When Ga2O3 [C2/c] (at the lattice parameters of Al2O3) is calculated with DFT (PBE), the theoretical smallest direct gap is 2.510 eV. When unstrained Ga2O3 (β, C2/m) is measured, the smallest direct gap is 4.9 eV (ARPES).
When spinel Cr2FeO4 (+2% biaxial strain in (001), no Poisson relaxation) is calculated with DFT (PBEsol) (remark: doubtful), the mean density of states in a window of roughly ±0.4 eV centred on EF is 0.451 states/eV per atom and the spin polarization ratio near the Fermi energy is 91.75 %.
We ran HSE06 hybrid DFT on CuAlCl4 [P2/m] (-1.2% uniaxial strain along [100]) and found that its theoretical smallest direct gap is 3.664 eV. In experiments on unstrained CuAlCl4 (P-42c), the optical gap is 4.3 eV (powder, diffuse reflectance edge).
We ran PET-OMat-S (machine-learned potential) on Sc6YN7 [R-3m] and found that its V/N is 12.0 Å³ per atom.
We ran DFT (PBEsol) on Ga3PAs2 [Imm2] ([010]–[100] shear strain: +2.25%) and found that its strain energy Es is 1.108 meV per atom and its shear stress τ is 0.730 GPa.
We ran rev-vdW-DF2 on PdHgSi2 [Cmcm] and found that its mean density of states in a window of roughly ±0.2 eV centred on EF is 0.462 states/eV per atom.
We ran MACE-MPA-0 (machine-learned potential) on MoTiHf2Si4 [Pmm2] (remark: without LO-TO splitting) and found that its maximum zone-center phonon frequency (no LO-TO splitting) is 326 cm-1.
When TaHfSi [P3212] is calculated with DFT (PBE), the mean density of states in a window of roughly ±0.2 eV centred on EF is 0.697 states/eV per atom.
We ran MACE-MPA-0+D3(BJ) (machine-learned potential) on In4PN3 [P-43m] and found that its Vickers hardness (empirical model) is 5.479 GPa, its longitudinal sound speed in the polycrystalline material is 5.088 km/s, its vt (polycrystal) is 2.404 km/s and its Debye temperature from elastic constants is 309.6 K.
When GeSc4Te7 [P-3m1] is calculated with MACE-MPA-0 (machine-learned potential) (remark: doubtful: it includes the strain energy of another functional's geometry), the E_f is -0.97 eV atom⁻¹.
We ran DFT (PBE) on NbWHf2O8 [Immm] and found that its V/N is 12.1 Å³ per atom.
When a two-dimensional (2D) nanosheet of ordered FeS0.5Te0.5 is calculated with revPBE (remark: doubtful: a missing or small moment may come from starting with too little spin, or none), the mean density of states in a window of roughly ±0.2 eV centred on EF is 0.718 states/eV per atom.
We ran DFT (PBEsol) on ordered SrHf0.5Ti0.5O3 [I4/m] (+1.2% (001) biaxial strain) (remark: doubtful) and found that its directional harmonic mean hole mass ⟨1/mh*⟩⁻¹ is 1.809 m_e.
When SnSi6C7 [R3m] (uniaxially strained by -1.5% along [0001]) is calculated with DFT (PBEsol), the cell parameter a is 3.154 Å, the c-axis lattice parameter is 53.48 Å, the mass density is 4.014 g/cm3, the average nearest-neighbor distance ⟨dNN⟩ is 1.879 Å, the shortest Si–neighbor distance in the first coordination shell is 1.826 Å and the maximum first-shell Si–neighbour separation r_max is 1.919 Å.
We ran DFT (PBEsol) on CoNiMn2 [C2/m] (external pressure of 7.5 GPa) and found that its mean density of states in a window of roughly ±0.2 eV centred on EF is 1.531 states/eV per atom and its mean magnitude of the group velocity on the Fermi surface is 2.589 10⁵ m/s.
We ran PET-OMAD-S (machine-learned potential) on Ga3PAsSb [P3m1] (remark: without LO-TO splitting) and found that its maximum zone-center phonon frequency (no LO-TO splitting) is 338 cm-1.
When HfCdO3 [R3c] is calculated with SevenNet-0+D3(BJ) (machine-learned potential), the E_f is -2.62 eV atom⁻¹.
We ran DFT (PBE) on a two-dimensional (2D) nanosheet of CoClBr (remark: doubtful) and found that its electron work function is 5.60 eV.
We ran HSE06@PBE on Bi2InTlF8 [Cm] (uniaxially strained by +0.5% along [100]) and found that its theoretical smallest direct gap is 4.556 eV.
We ran SevenNet-l3i5 (machine-learned potential) on L12 Zn3Ti [Pm-3m] (at the lattice parameters of TiPd3) and found that its G_VRH is 35.94 GPa, its polycrystalline Young's modulus (Hill) is 96.20 GPa, its single-crystal elastic constant C11 is 130.5 GPa, its single-crystal elastic constant C12 is 83.55 GPa, its single-crystal elastic constant C44 is 47.83 GPa and its Poisson's ratio (Hill) is 0.338.
We ran DFT (PBEsol) on BiAs6 [C2/m] and found that its average As-site bond length (6 nearest neighbors) is 2.759 Å.
We ran PBE+U on Ni5B3O9F [Cm] and found that its E_f is -1.98 eV atom⁻¹.
When TiHf2C3 [P-3m1] is calculated with DFT (PBEsol) (remark: doubtful: it includes the strain energy of another functional's geometry), the E_f is -0.92 eV atom⁻¹.
When InAgK2Cl6 [Fm-3m] is calculated with PET-OMAD-S (machine-learned potential), the G_VRH is 9.57 GPa, the polycrystalline Young's modulus (Hill) is 26.10 GPa, the single-crystal elastic constant C11 is 52.89 GPa, the single-crystal elastic constant C12 is 21.22 GPa, the single-crystal elastic constant C44 is 6.75 GPa and the Poisson's ratio (Hill) is 0.363.
We ran revTPSS on MoAlN2 [P-3m1] and found that its theoretical Eg is 0.00 eV.
When Co5CuS8 [F-43m] (+0.5% (111) biaxial strain) is calculated with DFT (PBEsol), the mean density of states in a window of roughly ±0.4 eV centred on EF is 0.560 states/eV per atom, the strain energy Es is 0.389 meV per atom and the average in-plane stress (tensile positive) is 0.952 GPa.
We ran DFT (PBEsol) on Sn6TeS2Se3 [Cm] and found that its theoretical Eg is 0.00 eV.
We ran PBE0@PBE on Y2NBr3 [Ibam] and found that its theoretical Eg is 4.89 eV.
We ran r²SCAN+D3(BJ) on AuAsF4 [Cmmm] (remark: doubtful) and found that its cell parameter a is 7.767 Å.
When Ag [R-3m] is calculated with PET-OMat-S (machine-learned potential), the V/N is 17.8 Å³ per atom. When Ag (Fm-3m) is measured, the volume is 17.06 Å³/atom (diffraction).
We ran DFT-LDA on ordered Mg0.5Cd0.5Te [P3m1] ([1-100]–[0001] shear strain: +1.5%) and found that its theoretical smallest direct gap is 1.255 eV.
When ordered In0.75Ga0.25As0.5Sb0.5 [P-4m2] is calculated with DFT (PBE), the lowest optical phonon frequency at Γ (imaginary shown as negative) is 41.20 cm-1.